Simulation summary

[spin-polarised G0W0 from HSE06 (with r2SCAN+U's spin-orbit coupling added)] Ni3InIO8 [R-3m, No. 166], start: HSE06: band gap by G0W0 from HSE06 with spin-orbit coupling = 3.38 eV, splitting of the conduction edge between the spins by G0W0 from HSE06 with spin-orbit coupling = 0.00 eV, margin from the conduction edge up to the lowest empty d level by G0W0 from HSE06 with spin-orbit coupling = 2.40 eV
[r2SCAN+rVV10] ZnInSbPo [R3m, No. 160]: volume = 32.7 Å³ per atom
[r2SCAN+rVV10] MoMnSb2 [P-3m1, No. 164]: volume = 21.4 Å³ per atom
[derived from diffusion Monte Carlo on cohesion (with LDA's fixed nodes) and from the RPA on formation and cohesion (on r2SCAN's orbitals)] T2-MgAl2C2: shortfall of the RPA's cohesive energy = 0.26 eV per atom
[r2SCAN+rVV10] La2V5Sb3 [R3m]: volume = 22.2 Å³ per atom
[optB86b-vdW] Ba2Sr2BiSbTe [P2_12_12_1, No. 19]: density = 5.64 g/cm³, energy above competing phases = 9 meV/atom
[r2SCAN+rVV10] Ge5Te3 [P2_1/m, No. 11]: density = 5.35 g/cm³, energy above competing phases = 55 meV/atom, cohesive energy = 3.47 eV/atom
[DFT (r2SCAN)] Ti6AlC4 [Cmcm, No. 63]: shear modulus = 137 GPa, Young's modulus = 332 GPa
[DFT (r2SCAN)] zinc blende magnesium telluride: formation energy = -1.06 eV per atom; vs experiment: MgTe (wurtzite, P63mc): formation enthalpy -209.2 kJ/mol (298 K)
[DFT (PBEsol)] FeNi [Fd-3m, No. 227]: bulk modulus = 208 GPa
[hybrid DFT (HSE06)] GdBiO3 [P63cm]: calculated band gap = 2.88 eV; vs experiment: GdBiO3 (fluorite-type cubic, Fm-3m): band gap 2.25 eV (powder, UV-Vis diffuse reflectance)
[DFT (r2SCAN)] Nb4VTe4 [P2/m, No. 10]: shear modulus = 32 GPa, Young's modulus = 80 GPa